Calculated properties

At the r2SCAN level, Ta2NbPt3 (Pmma) shows a formation enthalpy of -0.7 eV atom⁻¹.

According to r2SCAN, Ba3Sb2O8 (R-3m) has a cell volume per atom of 18 Å^3/atom.

At the r²SCAN+U level, Ca8La8NiCo7Nb8O48 (P1) shows a maximum local magnetic moment of 2.62 μB, a μ0M of 0.01 T and a ferromagnetic stabilization energy relative to the lowest competing magnetic order of -6 meV per magnetic atom.

According to r2SCAN, Ti3Se4 (P63/m) has a calculated Eg of 0.0 eV. When Ti3Se4 (C2/m) is measured, the band gap is 0 eV (metallic, no gap).

At the r2SCAN level, Sc6GeTe5 (P-62m) shows a D_calc of 5.40 g/cc, an energy relative to the most stable decomposition products of -4 meV atom⁻¹, a cohesive energy per atom of 4.59 eV atom⁻¹ and a density of states at the Fermi energy of 0.50 per eV per atom.

At the r²SCAN+DMFT at 1200 K with a fixed double counting, paramagnetic level, FeIr (Pm-3m) (double counting: fixed, kelvin: 1200) shows a paramagnetic DMFT band gap of 0.0 eV.

According to derived from HSE06, and from the study of doping limits (r²SCAN, against HSE06's band edges), chalcopyrite AgAlSe2 (I-42d) has a Fermi energy range ΔEF between the two doping limits of 1.68 eV.

According to r2SCAN, ZnRuO4 (P2/c) has a Wulff area fraction of the main facet family of 23.5 %, a weighted surface energy of the Wulff shape of 0.67 J/m2, an E_f of a 5 nm nanoparticle of -1.067 eV atom⁻¹ and a Wulff shape sphericity Ψ of 0.91.